DFT results

DFT (r2SCAN) predicts that SnCsSb in #186 has an elastic stiffness constant C13 of 13.63 GPa, an elastic stiffness constant C33 of 38.05 GPa, an elastic stiffness constant C44 of 14.97 GPa, a Poisson's ratio (Voigt–Reuss–Hill average) of 0.255, a longitudinal wave velocity of the polycrystalline aggregate of 2.861 km s⁻¹ and a transverse sound velocity v_t of the polycrystalline aggregate of 1.641 km s⁻¹. DFT (PBEsol) gives HfCaN₂ in #129 an elastic stiffness constant C13 of 94.36 GPa, an elastic stiffness constant C33 of 200.7 GPa, an elastic stiffness constant C44 of 38.07 GPa and a Poisson's ratio (Voigt–Reuss–Hill average) of 0.398. DFT (PBEsol) predicts that Co₄MnGe₆ in #121 has an elastic stiffness constant C13 of 98.46 GPa, an elastic stiffness constant C33 of 259.3 GPa, an elastic stiffness constant C44 of 84.03 GPa, a highest spin magnetic moment among all atomic sites of 3.974 μ_B, a Poisson's ratio (Voigt–Reuss–Hill average) of 0.284 and a longitudinal wave velocity of the polycrystalline aggregate of 5.681 km s⁻¹. DFT (r2SCAN) gives Ni₃PtFe₂V₂ in #107 (at the lattice parameters of Mn₂Fe₂PtNi₃) (remark: doubtful: it relaxed to a cell whose proportions differ from the given one's by over 8%) an elastic stiffness constant C13 of 174.4 GPa, an elastic stiffness constant C33 of 281.2 GPa, an elastic stiffness constant C44 of 113.3 GPa, a highest spin magnetic moment among all atomic sites of 3.155 μ_B, a Poisson's ratio (Voigt–Reuss–Hill average) of 0.311 and a longitudinal wave velocity of the polycrystalline aggregate of 4.997 km s⁻¹. In experiments on Sn (I41/amd), the Poisson's ratio is 0.36, the longitudinal speed of sound is 3.32 km/s (298 K) and the transverse speed of sound is 1.61 km/s. DFT (r2SCAN) predicts that bct tin in #139 has an elastic stiffness constant C13 of 48.79 GPa, an elastic stiffness constant C33 of 81.24 GPa, an elastic stiffness constant C44 of 6.94 GPa, a Poisson's ratio (Voigt–Reuss–Hill average) of 0.398, a longitudinal wave velocity of the polycrystalline aggregate of 3.023 km s⁻¹ and a transverse sound velocity v_t of the polycrystalline aggregate of 1.246 km s⁻¹. HSE12 gives Pb₂SrTe₃ in #164 (at the lattice parameters of SrSn₂Te₃) an elastic stiffness constant C13 of 38.39 GPa, an elastic stiffness constant C33 of 69.38 GPa, an elastic stiffness constant C44 of 42.82 GPa, a Poisson's ratio (Voigt–Reuss–Hill average) of 0.270, a longitudinal wave velocity of the polycrystalline aggregate of 3.398 km s⁻¹ and a transverse sound velocity v_t of the polycrystalline aggregate of 1.909 km s⁻¹. DFT (PBEsol) gives SnGaIr₂Fe₄ in #115 (at the lattice parameters of Fe₄Ir₂GaGe) an elastic stiffness constant C13 of 263.8 GPa, an elastic stiffness constant C33 of 334.0 GPa, an elastic stiffness constant C44 of 140.0 GPa, a highest spin magnetic moment among all atomic sites of 2.838 μ_B, a Poisson's ratio (Voigt–Reuss–Hill average) of 0.372 and a longitudinal wave velocity of the polycrystalline aggregate of 5.440 km s⁻¹. DFT (r2SCAN) gives Pt₅Cr in #123 an elastic stiffness constant C13 of 194.9 GPa, an elastic stiffness constant C33 of 332.7 GPa, an elastic stiffness constant C44 of 85.70 GPa, a highest spin magnetic moment among all atomic sites of 3.001 μ_B, a Poisson's ratio (Voigt–Reuss–Hill average) of 0.348 and a longitudinal wave velocity of the polycrystalline aggregate of 4.311 km s⁻¹. DFT (PBEsol) gives TaZrScO₆ in #163 (at the lattice parameters of ScTiTaO₆) an elastic stiffness constant C13 of 166.2 GPa, an elastic stiffness constant C33 of 248.1 GPa, an elastic stiffness constant C44 of 110.9 GPa, a Poisson's ratio (Voigt–Reuss–Hill average) of 0.325, a longitudinal wave velocity of the polycrystalline aggregate of 7.288 km s⁻¹ and a transverse sound velocity v_t of the polycrystalline aggregate of 3.709 km s⁻¹. DFT (LDA) gives Ni₃Pt₄Cr in #139 an elastic stiffness constant C13 of 213.2 GPa, an elastic stiffness constant C33 of 360.0 GPa, an elastic stiffness constant C44 of 143.8 GPa, a highest spin magnetic moment among all atomic sites of 1.829 μ_B, an E_MAE (easy axis > 0) of -0.056 meV/atom and a MCA energy density (+ easy axis, − easy plane) of -0.707 MJ/m³. DFT (r2SCAN) gives AlRuMo in #187 an elastic stiffness constant C13 of 103.5 GPa, an elastic stiffness constant C33 of 441.1 GPa, an elastic stiffness constant C44 of 47.87 GPa, a Poisson's ratio (Voigt–Reuss–Hill average) of 0.354, a longitudinal wave velocity of the polycrystalline aggregate of 6.212 km s⁻¹ and a transverse sound velocity v_t of the polycrystalline aggregate of 2.950 km s⁻¹. DFT (PBEsol) predicts that CoFe₇ in #139 has an elastic stiffness constant C13 of 154.6 GPa, an elastic stiffness constant C33 of 302.7 GPa, an elastic stiffness constant C44 of 122.2 GPa, a highest spin magnetic moment among all atomic sites of 2.400 μ_B, a Poisson's ratio (Voigt–Reuss–Hill average) of 0.290 and a longitudinal wave velocity of the polycrystalline aggregate of 6.299 km s⁻¹.